DFT results

Ga$_{2}$BN$_{2}$P (Imm2)
functional: r2SCAN
theoretical band gap E$_{g}$: 1.64 eV

CaMgAgGa (F-43m), Cd substituting for Ag, 1 in 8
functional: r2SCAN
substitutional energy: -0.14 eV

CaPtAs (I4$_{1}$md)
functional: LDA
DOS near E$_{F}$ (about ±0.4 eV): 0.415 states/eV per atom

NiAgPd2In (Cm)
functional: r2SCAN
average volume per atom: 16.2 Å³ per atom

SrReO3 (C2/m), Sb substituting for Re, 1 in 6
functional: HSE06
theoretical largest eigenvalue gap in the neighborhood of the Fermi level: 1.849 eV
theoretical HOMO-LUMO energy gap ΔE$_{HL}$: 1.849 eV

Ti$_{6}$PdSb (Pm$\bar{3}$)
functional: HSE06
theoretical band gap E$_{g}$: 0.00 eV

yttrium scandate(10$\bar{1}$1) surface (R$\bar{3}$), d$_{slab}$ = 9.1 Å
functional: HSE06
ionization potential: 5.43 eV

WMo3Se5Te3 (Pm), neutral Se-on-Te antisite (site 3 of 3), 24-atom cell, from the pure elements
functional: HSE06
remark: doubtful: it includes the strain energy of another functional's geometry
energy of formation: -0.69 eV

ZrRhAs(010) surface (Pnma), d$_{slab}$ = 5.9 Å
functional: r2SCAN
surface formation energy: 2.01 J/m^2

CaCuAsF (P4/nmm)
functional: HSE06
theoretical band gap E$_{g}$: 0.00 eV

Mn$_{4}$GaAl(100) surface (Cmmm), d$_{slab}$ = 7.8 Å
functional: HSE06
remark: doubtful
E$_{vac}$ − E$_{F}$: 4.46 eV

gupeiite (triiron silicide), $\mathrm{Pd_{Fe}}$ (next to 8 Fe), with 16.7% palladium
functional: HSE06
DOS near E$_{F}$ (about ±0.4 eV): 0.341 states/eV per atom
spin polarization P close to the Fermi level: -32.77 %
total magnetization of the cell: 14.17 μB
highest spin moment of any atom: 3.027 μB

Cr$_{8}$Rh(101) surface (I4/mmm), d$_{slab}$ = 5.4 Å
functional: PET-OMat-S (machine-learned potential)
surface formation energy: 2.86 J/m^2

Mg$_{2}$Ga$_{2}$Al$_{3}$(010) surface (C2/m), d$_{slab}$ = 10.1 Å
functional: LDA
remark: doubtful: it includes the strain energy of another functional's geometry
surface formation energy: 1.03 J/m^2

A15 Nb3Sn (Pm-3n), In substituting for Nb, 1 in 24
functional: PBEsol
substitutional energy: 0.38 eV

TiMoN (P4/nmm)
functional: HSE06
DOS near E$_{F}$ (about ±0.4 eV): 0.409 states/eV per atom

Sr$_{2}$CdSb$_{2}$(100) surface (Cmc2$_{1}$), d$_{slab}$ = 7.1 Å
functional: HISS
remark: doubtful: it includes the strain energy of another functional's geometry
surface formation energy: 0.77 J/m^2

HfZrTi4N6 (P3m1), neutral N vacancy (site 2 of 6), 48-atom cell
functional: HISS
DOS near E$_{F}$ (about ±0.4 eV): 0.316 states/eV per atom

Mg$_{5}$Pd$_{6}$Sn (P2/m)
functional: r2SCAN
smallest interatomic separation: 2.734 Å

NaAgGaBO$_{4}$ (I$\bar{4}$)
functional: r2SCAN
remark: doubtful
direction-averaged hole mass m$_{h}$ (harmonic mean): 1.720 m₀

TiCo$_{3}$(100) surface (I4/mmm), d$_{slab}$ = 7.1 Å
functional: TASK
remark: doubtful
E$_{vac}$ − E$_{F}$: 3.72 eV

copper indium telluride (Pmn2$_{1}$)
functional: PBEsol
formation energy: -0.17 eV/atom
experimental value: CuInTe2 (I-42d): formation enthalpy = -107.1 kJ/mol

platinum(IV) sulfide(001) surface (Fd$\bar{3}$m), d$_{slab}$ = 12.5 Å
functional: PBEsol
remark: doubtful: the gap is so narrow that the bands may be crossed or inverted
theoretical band gap E$_{g}$: 0.09 eV
experimental value: bulk PtS2 (P-3m1): band gap = 0.7 eV (powder, quoted from Hulliger)

HgMnO$_{3}$ (R$\bar{3}$), neutral $\mathrm{V_{O}}$, cell size N$_{atoms}$ = 40
functional: r2SCAN+rVV10
total magnetization of the cell: 0.000 μB
highest spin moment of any atom: 2.673 μB

WAu(110) surface (Pm$\bar{3}$m), d$_{slab}$ = 4.5 Å
functional: optB88-vdW
DOS near E$_{F}$ (about ±0.2 eV): 1.601 states/eV per atom

Ge$_{3}$Te$_{4}$, (001) slab, roughly 12 Å in thickness, outermost Te sites occupied by Se
functional: TM
E$_{vac}$ − E$_{F}$: 5.04 eV

Ti$_{5}$Ta (P$\bar{6}$2m), substitutional vanadium impurity at the tantalum site, 1 out of 6
functional: r2SCAN+SOC
DOS near E$_{F}$ (about ±0.4 eV): 1.322 states/eV per atom

NbOsSb (F$\bar{4}$3m), neutral $\mathrm{Os_{Sb}}$, cell size N$_{atoms}$ = 24
functional: LAK
total magnetization of the cell: 1.084 μB
highest spin moment of any atom: 0.721 μB

V$_{3}$Cr$_{5}$(110) surface (P4/mmm), d$_{slab}$ = 4.0 Å
functional: PBEsol
E$_{vac}$ − E$_{F}$: 4.76 eV

Cr$_{2}$FeGaN (P4/mmm)
functional: PBEsol+DMFT
long-time d-shell moment in the paramagnet (maximum over sites): 1.544 μB
largest unscreened (instantaneous) d-shell local moment: 2.541 μB

Hf5TiPdSb (Pmm2)
functional: LAK
DOS near E$_{F}$ (about ±0.4 eV): 0.894 states/eV per atom

BaAuSn(11$\bar{2}$0) surface (P$\bar{6}$m2), d$_{slab}$ = 7.3 Å
functional: HSE06
remark: doubtful: it includes the strain energy of another functional's geometry
surface formation energy: 0.68 J/m^2